Simulation summary

Task: estimate the GGA-PBEsol result for dichromium carbide (Cr2C) (space group I4/mcm).
Answer: average volume per atom 8.7 A^3/atom

Q: What does LAK give for Cs2CrClBr5 (space group I4mm)?
A: The magnetization M is 0.22 μB per atom.

Task: estimate the r²SCAN result for ZrAuPb (space group Pnma).
Answer: average volume per atom 21.9 A^3/atom

Task: estimate the HSE result for PtCuGaZn (space group F-43m) (remark: without LO-TO splitting).
Answer: top zone-centre optical mode 175 cm⁻¹

Task: estimate the GGA-PBEsol result for Co2AgS4 (space group Fd-3m) (at 5 GPa).
Answer: average volume per atom 15.2 A^3/atom

As measured, ZrTe2 (P-3m1) has a formation enthalpy of -294.1 kJ/mol, or -1.016 eV/atom (powder, 298.15 K, fluorine combustion calorimetry).
Q: What does r²SCAN+D3(BJ) give for zirconium(IV) telluride (ZrTe2) (space group P63mc)?
A: The formation energy is -1.05 eV/atom.

Q: What does HSEsol give for Ti6GaN (space group R-3)?
A: The density of states within about 0.2 eV of the Fermi energy is 0.489 states/eV per atom.

Task: estimate the r²SCAN result for BaAl2NbO6 (space group I-42m) (at 2 GPa).
Answer: relative volume change -1.023 %

Q: What does r²SCAN give for KSrGeO3F (space group P-6m2)?
A: The average volume per atom is 19.2 A^3/atom.

Task: estimate the HSE result for TiPd2O6 (space group P-31m).
Answer: computed lowest direct bandgap 2.460 eV, Voigt–Reuss–Hill shear modulus 122.1 GPa, Young's modulus (Voigt–Reuss–Hill average) 313.4 GPa, C11 434.9 GPa, C12 176.4 GPa and C13 184.1 GPa

Q: What does GGA-PBEsol give for NbAuGa (space group P-6m2) (on the lattice of ZrAuGa)?
A: The density of states within about 0.4 eV of the Fermi energy is 0.760 states/eV per atom, the Voigt–Reuss–Hill shear modulus is 48.90 GPa, the Young's modulus (Voigt–Reuss–Hill average) is 127.5 GPa, the C11 is 216.5 GPa, the C12 is 123.2 GPa and the C13 is 70.90 GPa.

Q: What does HSE give for PbReF6 (space group R-3m)?
A: The density ρ is 7.401 g/cm³, the average nearest-neighbor distance ⟨dNN⟩ is 2.049 Å, the a is 7.354 Å, the unit cell dimension c is 7.292 Å and the mean Pb-site bond distance (CN = 12) is 2.790 Å.